First-principles data

crystal & symmetry & system & functional & remark & result & lab value \\
\hline
Bi$_4$Ca$_4$Sn & Pc & - & r²SCAN & - & volume 33.7 Å³/atom & - \\
PdGaF7 & C2221 & - & r²SCAN+rVV10 & - & volume 11.4 Å³/atom & - \\
Cu$_2$NbO$_3$ & C2/m & - & r²SCAN & - & density 6.08 g/cm³; energy above competing phases 281 meV/atom; cohesive energy 5.32 eV/atom & - \\
Ga$_2$O$_4$SeTi & Pbcm & - & r²SCAN+U+rVV10 & - & volume 14.2 Å³/atom & - \\
Mn$_3$NaO$_6$ & Cmcm & - & r²SCAN+U+rVV10 & - & formation energy -1.93 eV/atom & - \\
spinel Al$_2$MgSe$_4$ & - & - & r²SCAN & - & volume 22.2 Å³/atom & - \\
GaO$_6$OsSr$_2$ & R$\bar{3}$ & - & HSE06 & - & formation energy -2.09 eV/atom & - \\
HgO$_3$Re & P4/nmm & - & r²SCAN+rVV10 & - & calculated band gap 0.00 eV & - \\
F$_2$NRu & C2/c & - & r²SCAN+rVV10 & the magnetic order is undecided & largest atomic moment 0.30 μB; magnetisation 0.06 T; size of the spin polarisation at Fermi level 61 %; lead of parallel spins over the best other order 0.0 meV per magnetic atom & - \\
Cu$_2$FO$_2$Rh & Pnma & - & r²SCAN & - & calculated least direct gap 0.90 eV & - \\
MAX-phase chromium germanium carbide & - & - & PBEsol & - & shear modulus 92 GPa; Young's modulus 241 GPa & shear modulus 80 GPa (211 MAX phase), Young's modulus 208 GPa (211 MAX phase) \\
IrSe$_5$Y$_2$ & R$\bar{3}$m & - & r²SCAN+rVV10 & - & density 6.24 g/cm³; energy above competing phases 190 meV/atom; cohesive energy 5.06 eV/atom; states at Fermi level 0.39 per eV per atom & - \\
NbO$_6$RuSr$_2$ & P6$_3$/mmc & - & r²SCAN & - & shear modulus 70 GPa; Young's modulus 185 GPa & - \\
BiNaO$_2$ & Fdd2 & - & HSE06 & - & calculated least direct gap 2.29 eV & - \\
NiPd2 & I4/mmm & (103) surface & r²SCAN & - & surface energy 1.55 J/m2 & - \\
ClSV & P2$_1$/m & - & HSE06 & - & calculated band gap 1.48 eV & - \\
La3Ag3Al2 & P21/m & - & r²SCAN & - & density 6.50 g/cm³; energy above competing phases 16 meV/atom; cohesive energy 3.83 eV/atom; states at Fermi level 0.56 per eV per atom & - \\
AsF$_6$K$_2$Li & Pmmn & - & r²SCAN & - & density 3.16 g/cm³; cohesive energy 3.87 eV/atom & - \\
CoSi2Bi & Immm & - & r²SCAN+rVV10 & - & volume 19.3 Å³/atom & - \\
cadmium telluride & Im$\bar{3}$ & - & r²SCAN+rVV10 & - & volume 95.7 Å³/atom & CdTe (F-43m): volume 34.01 Å³/atom (diffraction) \\
Al$_2$C$_4$MgN$_8$ (11$\bar{2}$0) surface & R$\bar{3}$m & - & r²SCAN+rVV10 & - & ionization potential 6.04 eV & - \\
CrO$_4$Re & C2/m & - & r²SCAN+U & - & largest atomic moment 2.34 μB; magnetisation 0.00 T; size of the spin polarisation at Fermi level 0.00 %; lead of parallel spins over the best other order -31 meV per magnetic atom & ordered moment 1.91 μB (for Cr, 2 K, neutron powder diffraction) \\
As$_2$Ba$_4$Cr$_4$HfO$_8$Sc$_2$V$_2$ & P4/mmm & - & r²SCAN & the magnetic order is undecided & magnetic moment 0.37 μB/atom & - \\
Ba$_3$K$_2$O$_{13}$Re$_2$Ta$_2$ (010) surface & Cmcm & - & r²SCAN & - & ionization potential 1.05 eV & - \\
Ga$_2$O$_5$Ru & C2/c & - & r²SCAN & - & density 6.69 g/cm³; energy above competing phases 66 meV/atom; cohesive energy 4.96 eV/atom & - \\
MgOY & Cmce & - & r²SCAN & - & shear modulus 23 GPa; Young's modulus 61 GPa & - \\
BiCl$_8$Sb (001) surface & Pnma & - & r²SCAN & - & surface energy 0.03 J/m2 & - \\
IrTeTh$_2$ & P6$_3$/mmc & - & r²SCAN+rVV10 & - & bulk modulus 89 GPa & - \\
Ta2RhZn & R-3m & - & r²SCAN & - & formation energy -0.21 eV/atom & - \\
AlPt$_4$Sc & I4/mmm & - & r²SCAN & - & formation energy -1.09 eV/atom & - \\
stannous oxide & P2$_1$/c & - & r²SCAN+U+rVV10 & - & calculated band gap 1.38 eV & SnO (P4/nmm): band gap 0.7 eV (indirect, optical absorption) \\
B$_3$Ba$_2$CaClO$_9$Sr$_2$ & C222$_1$ & - & DD-RSH-CAM with spin-orbit coupling & - & calculated band gap 7.80 eV & - \\